Calculated properties

When CsKMgPb (P21/m) is calculated with HSE, the computed largest spacing between adjacent energy levels near the Fermi level is 0.298 eV and the computed energy of the lowest unoccupied state relative to the highest occupied state is 0.298 eV. We ran GGA-PBEsol on Bi substituting for Sr in Ruddlesden-Popper Sr2TiO4 (I4/mmm) (1 in 10) and found that its computed largest spacing between adjacent energy levels near the Fermi level is 2.343 eV and its computed energy of the lowest unoccupied state relative to the highest occupied state is 0.000 eV. Measurements on undoped Sr2TiO4 (Ruddlesden-Popper n=1 layered perovskite, tetragonal, I4/mmm) find a band gap of 3.33 eV (powder, UV-Vis diffuse reflectance).